delta3-MoN; r2SCAN; average volume per atom 10 Å³/atom; vs lab value: volume 10.01 Å³/atom (diffraction)